{"formula": "tetragonal TaBO4", "sg": "#141", "xc": "r²SCAN", "shear modulus [GPa]": 172, "Young's modulus [GPa]": 433}
{"formula": "monoclinic GeSi2O6", "sg": "#15", "xc": "r²SCAN", "shear modulus [GPa]": 25, "Young's modulus [GPa]": 57}
{"formula": "orthorhombic CuMg2AlSe4", "sg": "#31", "xc": "r2SCAN+rVV10", "shear modulus [GPa]": 21, "Young's modulus [GPa]": 56}
{"formula": "orthorhombic La5Zn2O2", "sg": "#46", "xc": "r2SCAN+rVV10", "shear modulus [GPa]": 18, "Young's modulus [GPa]": 48}
{"formula": "hexagonal Al4SiC4", "xc": "r2SCAN+rVV10", "shear modulus [GPa]": 136, "Young's modulus [GPa]": 326}
{"formula": "RaSnO3", "sg": "P63/mmc", "xc": "r²SCAN", "shear modulus [GPa]": 62, "Young's modulus [GPa]": 158}
{"formula": "trigonal SrBi4Te4", "sg": "#164", "xc": "r2SCAN+rVV10", "shear modulus [GPa]": 20, "Young's modulus [GPa]": 51}
{"formula": "orthorhombic Y2Cd5O8", "sg": "#71", "xc": "r²SCAN", "shear modulus [GPa]": 50, "Young's modulus [GPa]": 132}
{"formula": "rhombohedral BiSb3Te6", "sg": "#160", "xc": "r2SCAN+D4", "shear modulus [GPa]": 18, "Young's modulus [GPa]": 45, "experimental value": "BiSb3Te6 (alloy, R-3m): shear modulus = 20 GPa (ultrasonic pulse-echo), Young's modulus = 52 GPa (ultrasonic pulse-echo)"}
{"formula": "tetragonal ThTcCoSi2", "sg": "#119", "xc": "r²SCAN", "shear modulus [GPa]": 86, "Young's modulus [GPa]": 219}
{"formula": "rhombohedral Ti9Ta11Ge8C16", "sg": "#166", "xc": "r²SCAN", "shear modulus [GPa]": 139, "Young's modulus [GPa]": 344}
{"formula": "monoclinic Lu4Sc2Hf4C8Bi", "sg": "#10", "xc": "r²SCAN", "shear modulus [GPa]": 60, "Young's modulus [GPa]": 152}
{"formula": "Mn3Fe3Si2", "sg": "R3m", "xc": "r²SCAN", "shear modulus [GPa]": 44, "Young's modulus [GPa]": 120}
{"formula": "monoclinic Ba4IrO7", "sg": "#5", "xc": "r²SCAN", "shear modulus [GPa]": 36, "Young's modulus [GPa]": 95}
{"formula": "tetragonal RhAl2", "sg": "#139", "xc": "GGA-PBEsol", "shear modulus [GPa]": 50, "Young's modulus [GPa]": 137}
{"formula": "trigonal W2B3", "sg": "#164", "xc": "r²SCAN", "shear modulus [GPa]": 229, "Young's modulus [GPa]": 552}
{"formula": "MgCdAsCl", "sg": "I212121", "xc": "r2SCAN+rVV10", "shear modulus [GPa]": 8, "Young's modulus [GPa]": 23}
{"formula": "hexagonal KMg2Be5P5", "sg": "#194", "xc": "r2SCAN+rVV10", "shear modulus [GPa]": 37, "Young's modulus [GPa]": 94}
{"formula": "Ba4Sc3TcO12", "sg": "Im-3m", "xc": "r²SCAN", "shear modulus [GPa]": 85, "Young's modulus [GPa]": 212}
{"formula": "tetragonal BaAg2Se2", "sg": "#139", "xc": "r2SCAN+rVV10", "shear modulus [GPa]": 23, "Young's modulus [GPa]": 61}
{"formula": "monoclinic Pb7Hf3O20", "sg": "#13", "xc": "r²SCAN", "shear modulus [GPa]": 58, "Young's modulus [GPa]": 154}
{"formula": "hexagonal LaAg35", "sg": "#187", "xc": "LDA", "shear modulus [GPa]": 32, "Young's modulus [GPa]": 87}
{"formula": "orthorhombic Lu2Cr3O12", "sg": "#70", "xc": "r²SCAN", "shear modulus [GPa]": 34, "Young's modulus [GPa]": 89}
{"formula": "rhombohedral Ni2ZnGe3", "sg": "#166", "xc": "r²SCAN", "shear modulus [GPa]": 38, "Young's modulus [GPa]": 103}
{"formula": "monoclinic LaHfO3F", "sg": "#7", "xc": "r²SCAN", "shear modulus [GPa]": 61, "Young's modulus [GPa]": 157}
{"formula": "Ti4O", "sg": "Pmmm", "xc": "r²SCAN", "shear modulus [GPa]": 96, "Young's modulus [GPa]": 237}
{"formula": "tetragonal IrV2O6", "sg": "#136", "xc": "r²SCAN", "shear modulus [GPa]": 99, "Young's modulus [GPa]": 264}
{"formula": "Y5Ag2Sb", "sg": "I4/mcm", "xc": "r2SCAN+rVV10", "shear modulus [GPa]": 24, "Young's modulus [GPa]": 65}
{"formula": "InSiAsO6", "sg": "P312", "xc": "r2SCAN+rVV10", "shear modulus [GPa]": 116, "Young's modulus [GPa]": 295}
{"formula": "Be2B2O5", "sg": "Fdd2", "xc": "r²SCAN", "shear modulus [GPa]": 82, "Young's modulus [GPa]": 205}
{"formula": "monoclinic LiLa2NbO6", "sg": "#14", "xc": "r²SCAN", "shear modulus [GPa]": 57, "Young's modulus [GPa]": 144}
{"formula": "tetragonal WReSi4", "sg": "#123", "xc": "r²SCAN", "shear modulus [GPa]": 165, "Young's modulus [GPa]": 403}